| crystal | symmetry | system | method | cell volume per atom [A^3/atom] | experiment |
|---|---|---|---|---|---|
| SrZn<sub>5</sub>P<sub>4</sub> | No. 164 | - | PBEsol | 18 | - |
| Ga4SbAs3 | Cm | +3% uniaxial strain along [001] | N12 | 24 | - |
| Ta<sub>2</sub>Ir | No. 139 | +1% uniaxial strain along [001] | PBEsol | 17 | - |
| YCr<sub>2</sub>Si<sub>2</sub> | No. 139 | +1% biaxial strain in the (001) plane | PET-OMat-S (machine-learned potential) | 16 | - |
| TiW | P42/mmc | - | PBEsol | 16 | - |
| pyrite-type PbO2 | Pa-3 | +1% biaxial strain in the (001) plane | MACE-MPA-0 (machine-learned potential) | 14 | unstrained PbO2 (P42/mnm): volume 13.88 Å³/atom (diffraction) |
| In3BiTe2 | I4/mmm | - | optB88-vdW | 32 | - |
| HfVW2N2 | Amm2 | - | HSE06 | 12 | - |
| BeCu<sub>2</sub>ZrS<sub>4</sub> | No. 40 | - | PET-MAD-S 1.6 (machine-learned potential) | 18 | - |
| ZnSnBr<sub>6</sub> | No. 148 | - | rMS-RPBEl | 31 | - |
| Rb<sub>2</sub>LaReN<sub>4</sub> | No. 82 | at 0.5 GPa | HSE06 | 22 | - |
| Nb<sub>3</sub>MoSe<sub>2</sub>Te<sub>6</sub> | No. 156 | - | r²SCAN+rVV10 | 26 | - |
| Ti<sub>2</sub>CrCN<sub>2</sub> | No. 42 | - | PBEsol | 9 | - |
| Ag<sub>2</sub>SiS<sub>2</sub>Se | No. 44 | - | r2SCAN | 22 | - |
| SnBi<sub>4</sub>S<sub>7</sub> | No. 8 | - | r²SCAN+rVV10 | 26 | - |
| TiTaIrRu5 | Pmm2 | - | r2SCAN | 14 | - |